Simulation summary

Formula  Space group  Method  Remark  Result  measured
cubic zinc(II) sulfide  -  DFT-r2SCAN  -  mean atomic volume 19.6 A^3/atom  volume = 19.09 Å³/atom (diffraction)
RbSrBi  No. 189  r2SCAN+rVV10  -  mean atomic volume 42.7 A^3/atom  -
FeGeN2  Pna21  DFT-r2SCAN  -  max. atomic moment 3.09 μ_B; μ0M 0.00 T; energy change from FM to the most stable non-FM ordering -124 meV per magnetic atom  -
Ac3SnS3  No. 155  DFT-HSE06  -  calculated band gap Eg 0.54 eV  -
Cs2BaI4  No. 74  DFT-PBE  -  mass per unit volume 3.21 g/cm3; decomposition energy (negative if stable) 23 meV per atom; cohesion energy 2.88 eV per atom  Cs2BaI4 (phase not stated): density = 4.5 g/cm³ (Eu-doped)
Cr3BC  No. 63  DFT-r2SCAN  -  max. atomic moment 0.92 μ_B; absolute DOS spin polarization at EF 0.0 %  -
iron metagermanate (FeGeO3)  No. 2  DFT-r2SCAN  -  max. atomic moment 3.41 μ_B; μ0M 0.00 T; energy change from FM to the most stable non-FM ordering -2 meV per magnetic atom  -
NaBaInP2  No. 119  HSEsol  -  calculated band gap Eg 0.93 eV  -
Ca4Pt4CuAg  No. 47  DFT-r2SCAN  -  mass per unit volume 8.80 g/cm3; cohesion energy 4.59 eV per atom; electronic DOS g(EF) 0.30 per eV per atom  -
antiperovskite Mn3PtN  No. 221  DFT-PBE  -  max. atomic moment 2.73 μ_B; μ0M 0.00 T; absolute DOS spin polarization at EF 0.0 %; energy change from FM to the most stable non-FM ordering -190 meV per magnetic atom  -
MnTi2Cl6  No. 12  r2SCAN+U+rVV10  -  max. atomic moment 4.48 μ_B; μ0M 0.00 T; energy change from FM to the most stable non-FM ordering -23 meV per magnetic atom  -
V3TeCl7  No. 156  r2SCAN+U+rVV10  -  calculated Eg (direct) 1.07 eV  -
CoMnSe2  No. 7  r2SCAN+rVV10  -  heat of formation -0.52 eV per atom  -
rubidium hexaiodotellurate (Rb2TeI6)  No. 87  r2SCAN+rVV10  -  mean atomic volume 42.6 A^3/atom  -
Sr2Co2O5  No. 47  DFT-r2SCAN  -  mean atomic volume 12.6 A^3/atom  Sr2Co2O5 (Ima2): volume = 13.36 Å³/atom (diffraction)
BaLu2S4  No. 63  r2SCAN+rVV10  -  mean atomic volume 24.3 A^3/atom  BaLu2S4 (Pnma): volume = 24.44 Å³/atom (293 K, diffraction)
GaGeBr5  No. 2  r2SCAN+D4  -  frequency of the lowest-lying optic mode at the zone centre 26 cm^-1; maximum zone-center phonon frequency with LO-TO splitting 319 cm^-1  -
cotunnite (lead dichloride)  -  r2SCAN+rVV10  -  calculated band gap Eg 4.25 eV  band gap = 4.88 eV (orthorhombic, 298 K)
KZn4As3  P4/mmm  r2SCAN+rVV10  -  B0 41 GPa  -
Sr2CoO3F  No. 20  DFT-r2SCAN  -  mean atomic volume 13.7 A^3/atom  -
CsCdSb  No. 109  r2SCAN+rVV10  -  magnetic moment 0.00 Bohr magnetons per atom  -
La2FeWN5  No. 123  DFT-r2SCAN  -  max. atomic moment 2.27 μ_B; μ0M 0.00 T; energy change from FM to the most stable non-FM ordering -64 meV per magnetic atom  -
ZrNBr  R-3m  G0W0 with the Bethe-Salpeter equation (from r2SCAN)  estimated for the indirect exciton, with the direct one at 2.73 eV  calculated G0W0+BSE optical gap 2.22 eV  -
Ag2WO4  Fd-3m  DFT-PBEsol  -  magnetic moment 0.00 Bohr magnetons per atom  -
HfMnP  Pnma  DFT (LDA)  -  self-consistent magnetic hardness κ in LDA 0.76; self-consistent bound on the energy product in LDA 52 kJ/m³; LDA magnetic polarization μ_0M 0.51 T  -
MnPd3  No. 194  DFT-PBE  -  magnetic moment 0.00 Bohr magnetons per atom  -
HgSc2F8  C2/m  DFT-r2SCAN  -  mass per unit volume 5.99 g/cm3; decomposition energy (negative if stable) 56 meV per atom; cohesion energy 4.89 eV per atom  -
Tl2S  P31m  r2SCAN+rVV10  -  heat of formation -0.42 eV per atom  Tl2S (R-3): formation enthalpy = -22.7 kcal/mol (298 K)
CsCr2Cl6  Fd-3m  DFT-PBE  -  magnetic moment 0.78 Bohr magnetons per atom  -
Pb2InCl5  No. 38  HSEsol  -  heat of formation -1.07 eV per atom  -
RbCuFeF7  No. 38  r2SCAN+U  -  heat of formation -2.38 eV per atom  -
trithallium lead pentabromide (Tl3PbBr5)  No. 140  DFT-PBE  -  mass per unit volume 6.09 g/cm3; decomposition energy (negative if stable) 77 meV per atom; cohesion energy 2.59 eV per atom  Tl3PbBr5 (orthorhombic, P212121): density = 6.8 g/cm³